First-principles data

Formula, Symmetry, System, Functional, Remark, Volume [Å³/atom], lab value
trigonal Br₁₂PtRb₄Ti, P-3m1, -, DFT (PBEsol), -, 32.1, -
Ga3AlAs3Sb, Cm, +0.8% uniaxial strain along [001], DFT (PBEsol), -, 24.3, -
2H-aluminum monophosphide, -, uniaxial strain ε = +2% along [11-20], GFN1-xTB (tight binding), -, 21.7, -
rhombohedral AsFMo, R3m, uniaxial strain ε = +0.75% along [1-100], PBE+D3(BJ), -, 16.0, -
trigonal Ga₂InN₃, P-3m1, uniaxial strain ε = -2% along [11-20], PET-OMat-S+D3(BJ) (machine-learned potential), -, 10.5, -
rhombohedral AlO₆ScY₂, R-3, -, DFT (PBEsol), -, 11.2, -
tetragonal La₃Si₂, P4/mbm, -, RPBE, -, 28.9, -
hexagonal Mo₃Te₈V, P-6m2, -3% equibiaxial strain in (0001), rev-vdW-DF2, -, 24.3, -
trigonal CNTaV, P3m1, +4.5% equibiaxial strain in (10-10), DFT (PBEsol), -, 10.5, -
Ruddlesden-Popper O₄Sr₂Zr, -, -, DFT (PBEsol), -, 15.2, -
cubic BaCr₂O₆Sr, Fm-3m, -, DFT (PBEsol), not the ground state, 11.4, -
hexagonal NbS₄Sn, P-6m2, -, DFT (LDA), -, 19.2, -
monoclinic C₂Hf₃N₂Zr, Pm, uniaxial strain ε = +1% along [001], DFT (PBEsol), -, 12.0, -
Ta3VO10, Pm, at 6 GPa, DFT (LDA), -, 12.2, -
Ge11C, P3m1, -, DFT (r2SCAN), -, 21.1, -
monoclinic GeN₂OSi, Cc, -1.5% equibiaxial strain in (010), PET-OMAD-S (machine-learned potential), -, 12.6, -
rock salt zinc monoxide, -, -, optB88-vdW, -, 10.0, "ZnO (P63mc): volume = 11.90 Å³/atom (293 K, diffraction)"
orthorhombic C₄GeSnV₄, Imm2, -, MACE-MPA-0 (machine-learned potential), -, 14.0, -
orthorhombic Si₃Sn, Fmm2, -, GFN1-xTB (tight binding), -, 25.4, -
tetragonal TlInSe2, I4/mcm, -, DFT (r2SCAN), -, 28.9, volume = 27.77 Å³/atom (diffraction)
tetragonal O₆Pb₂SbSc, I4/mmm, -, DFT (PBE), -, 13.7, -
zinc-blende SnC, F-43m, -1.6% uniaxial strain along [110], DFT (PBEsol), -, 15.8, -
orthorhombic Cl₄CoCr, Cmmm, under an applied pressure of 2 GPa, DFT (PBEsol), -, 17.9, -
Ta2NbSi6, C222, +2% biaxial strain in the (001) plane, PET-OMat-S (machine-learned potential), -, 15.2, -